CuO6RuSr2 [I4/m] by HSE06 => theoretical bandgap energy 0.8 eV
C8H11NO2S [P-1] by HSE06 => theoretical bandgap energy 5.0 eV
CuPd2S4 [Fd-3m] by HSE06 => theoretical bandgap energy 0.0 eV
Ti4NbS8 [R-3m] by HSE06 => theoretical bandgap energy 0.0 eV
ordered LiZrIrSn0.5Ge0.5 [P-4m2] by HSE06 => theoretical bandgap energy 2.1 eV
Br7TeZr3 [P3m1] by HSE06 => theoretical bandgap energy 1.2 eV
FeO7SbYb2 [Imma] by r2SCAN+U => theoretical bandgap energy 0.1 eV
AlAuCa [P-62m] by r2SCAN => theoretical bandgap energy 0.0 eV
CuEuSScSe2 [Cmcm] by HSE06 => theoretical bandgap energy 1.2 eV
F6HgNa2Pd [P1] by HSE06 => theoretical bandgap energy 3.4 eV
monoclinic manganese metavanadate by GW (G₀W₀@r2SCAN) => theoretical bandgap energy 1.9 eV [experiment: band gap 1.31 eV (powder, diffuse reflectance)]
ErIn3Pr2Te6 [C2/m] by HSE06 (remark: 4f levels left out) => theoretical bandgap energy 0.2 eV